Simulation summary

Task: estimate the DFT (r2SCAN) result for RbBaLaWO<sub>6</sub> in R3.
Answer: calculated bandgap energy 3.09 eV

Task: estimate the HSEsol result for Cs<sub>2</sub>SiS<sub>3</sub> in C2/m.
Answer: calculated bandgap energy 3.99 eV

Task: estimate the DFT (r2SCAN) result for PrMg<sub>4</sub>Zn in R3m (remark: 4f levels left out).
Answer: calculated bandgap energy 0.00 eV

Task: estimate the r2SCAN+rVV10 result for Eu(PF6)F in Cm.
Answer: calculated bandgap energy 0.84 eV

Task: estimate the hybrid DFT (HSE06) result for NaRuP<sub>3</sub> in P2<sub>1</sub>3.
Answer: calculated bandgap energy 1.75 eV

Q: What does DFT (r2SCAN) give for LaMgRh<sub>3</sub>Ga in P-6m2?
A: The calculated bandgap energy is 0.00 eV.

Task: estimate the DD-RSH-CAM with spin-orbit coupling result for RbHSe in P4/nmm.
Answer: calculated bandgap energy 4.67 eV

Q: What does hybrid DFT (HSE06) give for BaLaSbO<sub>4</sub> in I4mm?
A: The calculated bandgap energy is 2.44 eV.

Task: estimate the r2SCAN+U result for Na<sub>2</sub>NiF<sub>6</sub> in P321.
Answer: calculated bandgap energy 2.90 eV

Task: estimate the HSEsol result for Cs<sub>2</sub>KI<sub>3</sub> in C2/m.
Answer: calculated bandgap energy 4.81 eV

Task: estimate the r2SCAN+U result for Sr<sub>2</sub>MnRuO<sub>6</sub> in P4/mcc.
Answer: calculated bandgap energy 0.00 eV

Task: estimate the an optimally tuned hybrid result for KBF2(OH)2 in Cc.
Answer: calculated bandgap energy 11.01 eV

Task: estimate the hybrid DFT (HSE06) result for NaTiO(AsO<sub>4</sub>) in Cmme.
Answer: calculated bandgap energy 5.58 eV

Q: What does r2SCAN+U give for La<sub>3</sub>YFe<sub>4</sub>O<sub>12</sub> in Pm?
A: The calculated bandgap energy is 2.68 eV.

Measurements on RbCuZrS3 (Cmcm) find a band gap of 1.44 eV (diffuse reflectance).
Q: What does hybrid DFT (HSE06) give for RbCuZrS<sub>3</sub> in Cmcm?
A: The calculated bandgap energy is 1.48 eV.

Task: estimate the DFT (r2SCAN) result for Ca<sub>2</sub>H(BH<sub>4</sub>)<sub>3</sub> in Pm.
Answer: calculated bandgap energy 3.98 eV